crystal, symmetry, experimental value, functional, remark, volume [Å³ per atom]
monoclinic C5Mo6, "C2/m, #12", -, DFT (r2SCAN), -, 11.4
rhombohedral BiSbSnZn, "R3m, #160", -, MACE-MPA-0 (machine-learned potential), -, 33.7
rhombohedral PtTe, "R-3m, #166", volume 22.65 Å³/atom (diffraction), r2SCAN+D3(BJ), -, 22.8
orthorhombic InMg2Rh3, "Cmmm, #65", -, r2SCAN+D3(BJ), -, 15.1
Ti3Rh2Pd, P4/mmm, -, DFT (r2SCAN), -, 15.0
tetragonal CuTaTi, "P4/nmm, #129", -, DFT (r2SCAN), -, 15.5
tetragonal Cr2Ni5Rh, "I4/mmm, #139", -, DFT (r2SCAN), "doubtful: the run may have ended in a false, metastable or unconverged electronic or spin state", 11.5
tetragonal Ag2BeS4Sn, "I-42m, #121", -, hybrid DFT (HSE06), -, 21.2
rhombohedral AgBi6In12, "R-3, #148", -, DFT (PBEsol), -, 27.9
monoclinic Bi4BrCa4I3O8, "Cm, #8", -, DFT (PBEsol), -, 20.7
orthorhombic Al2AsSb, "Pmc21, #26", -, DFT (PBEsol), -, 26.0
cubic Ca2Rh, "Fm-3m, #225", -, DFT (PBEsol), -, 26.4